{"formula": "Zn3InAlSe6", "sg": "R3", "xc": "MACE-MPA-0 (machine-learned potential)", "volume [Å³ per atom]": 26}
{"formula": "HfSeH2", "sg": "R3m", "xc": "LDA", "volume [Å³ per atom]": 11}
{"formula": "InGa₆As₆Sb", "sg": "R3m, no. 160", "xc": "PET-OMat-S (machine-learned potential)", "volume [Å³ per atom]": 26}
{"formula": "1T-titanium diselenide", "xc": "vdW-DF", "volume [Å³ per atom]": 25, "measured": "volume = 21.60 Å³/atom (diffraction)"}
{"formula": "Sn3GeSi2", "sg": "C222", "xc": "GFN1-xTB (tight binding)", "volume [Å³ per atom]": 28}
{"formula": "open-framework silicon (Si24)", "case": "under uniaxial strain of +0.8% in the [001] direction", "xc": "GFN1-xTB (tight binding)", "volume [Å³ per atom]": 24, "measured": "unstrained Si (Fd-3m): volume = 20.02 Å³/atom (diffraction)"}
{"formula": "C14H10Ga2Cl4O4", "sg": "P-1", "xc": "HSE06+D3(BJ)", "volume [Å³ per atom]": 13}
{"formula": "CoAuCu₂In₈", "sg": "I4/mmm, no. 139", "xc": "HSE06", "volume [Å³ per atom]": 21}
{"formula": "Sn₄H₈N₂S₂", "sg": "C2/c, no. 15", "xc": "r²SCAN+rVV10+SOC", "volume [Å³ per atom]": 16}
{"formula": "BAl3P2As2", "sg": "Cmm2", "xc": "PET-MAD-S 1.6 (machine-learned potential)", "volume [Å³ per atom]": 19}
{"formula": "Ti₂SiAsTe₂", "sg": "P4̄m2, no. 115", "xc": "r²SCAN+D3(BJ)", "volume [Å³ per atom]": 21}
{"formula": "ScPd₄ZnGa₂", "sg": "P4/mmm, no. 123", "case": "P4/mmm configuration, 100% heteroatomic pairs", "xc": "PBEsol", "volume [Å³ per atom]": 15}
{"formula": "cobalt digermanide", "sg": "C2/m, no. 12", "xc": "PBEsol", "volume [Å³ per atom]": 14}
{"formula": "Sc₃GaAl₂N₆", "sg": "Cm, no. 8", "case": "under uniaxial strain of +1.6% in the [001] direction", "xc": "r2SCAN", "volume [Å³ per atom]": 12}
{"formula": "manganese aluminum", "sg": "Pm3̄m, no. 221", "case": "under uniaxial strain of -1.5% in the [111] direction", "xc": "PBEsol", "volume [Å³ per atom]": 12}
{"formula": "Mg₃Pd₄Ga₂", "sg": "P3̄m1, no. 164", "case": "+2.4% (0001) biaxial strain", "xc": "MACE-MPA-0 (machine-learned potential)", "volume [Å³ per atom]": 16}
{"formula": "ScMnGe", "sg": "P4/nmm, no. 129", "xc": "optPBE-vdW", "volume [Å³ per atom]": 17}
{"formula": "Hf3Ta4N7", "sg": "C2/m", "xc": "SOGGA", "volume [Å³ per atom]": 11}
{"formula": "PdTe2", "sg": "Pa-3", "case": "at 4 GPa", "xc": "WC", "volume [Å³ per atom]": 23, "measured": "PdTe2 (P-3m1) at ambient pressure: volume = 23.90 Å³/atom (113 K, diffraction)"}
{"formula": "neodymium cuprate", "sg": "I4/mmm, no. 139", "case": "external pressure of 4.5 GPa", "xc": "PET-OMat-S (machine-learned potential)", "volume [Å³ per atom]": 13, "measured": "Nd2CuO4 (I4/mmm) at ambient pressure: volume = 13.57 Å³/atom (293 K, diffraction)"}
{"formula": "ruthenium dioxide", "sg": "C2/m, no. 12", "xc": "r2SCAN", "volume [Å³ per atom]": 11, "measured": "RuO2 (P42/mnm): volume = 10.46 Å³/atom (diffraction)"}
{"formula": "platinum", "sg": "Im3̄m, no. 229", "xc": "BEEF-vdW", "volume [Å³ per atom]": 16, "measured": "Pt (Fm-3m): volume = 15.08 Å³/atom (diffraction)"}
{"formula": "AuIn2", "sg": "Pnma", "xc": "PBEsol", "volume [Å³ per atom]": 22, "measured": "AuIn2 (Fm-3m): volume = 22.91 Å³/atom (diffraction)"}
{"formula": "dicopper tin trisulfide", "sg": "Cc, no. 9", "xc": "PET-OMAD-S (machine-learned potential)", "volume [Å³ per atom]": 20, "measured": "volume = 20.06 Å³/atom (293 K, diffraction)"}